At the MS0 level, MnCu$_{2}$Ag$_{2}$ZnAl$_{2}$ [P4/mmm] ((2,2) superlattice) shows a net spin moment of 0.49 μ_B/atom.
At the MACE-MPA-0 (machine-learned potential) level, Cu$_{4}$InSb [F$\bar{4}$3m] shows a volume per atom of 15.7 Å³ per atom.
According to OFR2, InB2 [P6/mmm] has a volume per atom of 11.9 Å³ per atom.
According to rev-vdW-DF2, Ti$_{2}$Al$_{3}$Pt$_{3}$ [R$\bar{3}$m] ((1,1) superlattice) has a heat of formation of -0.76 eV per atom.
According to r2SCAN, Sc$_{2}$AgMg [Cmcm] has a volume per atom of 21.4 Å³ per atom.
According to SG4, NiPtGe$_{4}$ [P2/m] ((1,1) superlattice) has a volume per atom of 16.1 Å³ per atom.
According to AM05, MnCoGe [P6$_{3}$/mmc] has a density of states within about 0.4 eV of the Fermi energy of 0.808 states/eV per atom, a spin polarization near E$_{F}$ of -11.88 % and a largest single-site spin moment (m$_{max}$) of 2.490 μ_B. Experiment gives it an ordered moment of 2.4 μB (hexagonal Ni2In-type, for Mn, NMR).
According to PET-OMat-S (machine-learned potential), UAsS [P4/nmm] has a heat of formation of -1.13 eV per atom.
At the HSE12+SOC level, AgHf2N [P6_3/mmc, hexagonal] shows a density of states within about 0.4 eV of the Fermi energy of 0.278 states/eV per atom.
According to LDA, a 2D slab of gallium selenide (2L, θ = 180°, Se aligned over a deeper Se atom) has a VBM depth below vacuum of 5.55 eV.
At the MACE-MPA-0 (machine-learned potential) level, Zn$_{2}$Ga$_{2}$O$_{5}$ [R3m] shows a G$_{VRH}$ of 46.49 GPa, a Young's modulus E in the Hill approximation of 126.8 GPa, an elastic tensor component C$_{11}$ of 217.7 GPa, an elastic tensor component C$_{12}$ of 150.0 GPa, an elastic tensor component C$_{13}$ of 99.60 GPa and an elastic tensor component C$_{33}$ of 262.0 GPa.
At the r2SCAN level, Pt$_{2}$AgGa [P4/mmm] shows a density of states within about 0.4 eV of the Fermi energy of 0.234 states/eV per atom.
At the r2SCAN level, CaMnO2 [Pmmm] (3 + 3 superlattice) shows a density of 4.261 g/cc, an average nearest-neighbor distance of 2.264 Å, a cell parameter a of 3.256 Å, a cell length b of 4.685 Å, a c of 9.733 Å and a Ca–neighbour distance averaged over the 6 closest atoms of 2.356 Å.
At the PBEsol level, ZrTa$_{3}$AlSn [Amm2] ((2,2) superlattice) shows a volume per atom of 18.8 Å³ per atom.
According to HISS, Au$_{2}$MnRhS$_{4}$ [P2/c] ((2,2) superlattice) (remark: doubtful: the cell isn't fully relaxed) has a density of states within about 0.4 eV of the Fermi energy of 0.068 states/eV per atom, a spin polarization near E$_{F}$ of 99.22 % and a largest single-site spin moment (m$_{max}$) of 3.898 μ_B.
According to PET-OMat-S (machine-learned potential), Pd2Pt2CoNi [P4mm] (1 + 1 superlattice) has a bulk modulus of 182 GPa.